{"formula": "GdPdBi", "sg": "F-43m", "xc": "DFT (PBE)", "energy of formation [eV/atom]": -0.94}
{"formula": "rock-salt EuTe", "sg": "Fm-3m", "xc": "HSE06, corrected for spin-orbit coupling", "energy of formation [eV/atom]": -1.92, "experiment": "formation enthalpy = -389.9 kJ/mol, or -2.021 eV/atom"}
{"formula": "scheelite LiYF4", "xc": "r2SCAN0", "energy of formation [eV/atom]": -4.16}
{"formula": "MnI2", "sg": "P-3m1", "xc": "PBE+D3", "remark": "D3 may have made this false", "energy of formation [eV/atom]": -0.47, "experiment": "formation enthalpy = -243 kJ/mol, or -0.84 eV/atom (298 K)"}
{"formula": "rock-salt UO", "xc": "r2SCANh", "energy of formation [eV/atom]": -2.69}
{"formula": "hexagonal Sc5Si3", "sg": "P63/mcm", "xc": "vdW-DF2", "energy of formation [eV/atom]": -0.62, "experiment": "formation enthalpy = -719.1 kJ/mol (solute-solvent drop calorimetry at 1473 K)"}
{"formula": "rhombohedral NaYbS2", "sg": "R-3m", "xc": "r2SCAN+rVV10, corrected for spin-orbit coupling", "energy of formation [eV/atom]": -1.95}
{"formula": "CsCl-type ScRh", "xc": "HSEsol", "energy of formation [eV/atom]": -1.25, "experiment": "formation enthalpy = -189 kJ/mol"}
{"formula": "orthorhombic BaLa2In2S7", "sg": "Pbam", "xc": "DFT (LDA)", "energy of formation [eV/atom]": -1.63}
{"formula": "natrotantite (Na2Ta4O11)", "xc": "optB88-vdW", "energy of formation [eV/atom]": -3.00}
{"formula": "triclinic TlInP2Se6", "sg": "P-1", "xc": "r2SCAN+rVV10", "energy of formation [eV/atom]": -0.37}
{"formula": "orthorhombic BaFeF4", "sg": "Cmc21", "xc": "BLYP", "energy of formation [eV/atom]": -3.05}